- copper(II) selenite (space group C2/m, No. 12): r2SCAN+U+rVV10 largest local spin moment inside an integration sphere 0.68 μB, average spin splitting within 1 eV below the valence band maximum 0.237 eV, average spin splitting in the lowest 1 eV of unoccupied states 0.055 eV, energy change from the most favourable altermagnetic order to the most favourable competing order 0.5 meV per magnetic atom; vs experiment: CuSeO3 (monoclinic, P21/c): ordered moment 0.46 μB (for Cu, 1.5 K, neutron diffraction)
- Sc3PtAg2 (space group P4/mmm): r2SCAN 3d-projected local density of states at the Fermi level per eV per scandium atom 0.79, 5d-projected local density of states at the Fermi level per eV per platinum atom 0.21, 4d-projected local density of states at the Fermi level per eV per silver atom 0.072
- HfNbN (space group P4/nmm, No. 129): r2SCAN K0 220 GPa
- La4PNS2 (space group P2/m): r2SCAN elastic stiffness C46 18.2 GPa
- Mg4SnGe (space group P4/mmm, No. 123): r2SCAN distance between the nearest magnesium and germanium atoms 2.81 Å, distance between the nearest magnesium and tin atoms 2.88 Å
- Ba2Zn4Ga3Al (space group P-4m2, No. 115): r2SCAN modulus of the aluminum nuclear quadrupole coupling e²Qq/h 7.41 MHz, highest-frequency Al NQR line 2.22 MHz
- Rb2NaAuF6 (space group I4/m): HSE06 theoretical energy band gap 3.43 eV
- CaLa2GaO (space group P4/mmm, No. 123): r2SCAN unscreened intraband plasma energy 3.06 eV, minimum unscreened ħω_p over polarizations 2.47 eV, energy of the lowest plasmon mode 7.85 eV, −ε′/ε″ (633 nm) 0.16, fraction of incident sunlight absorbed by an opaque specimen 46 %, VLT (10 nm film) 30 %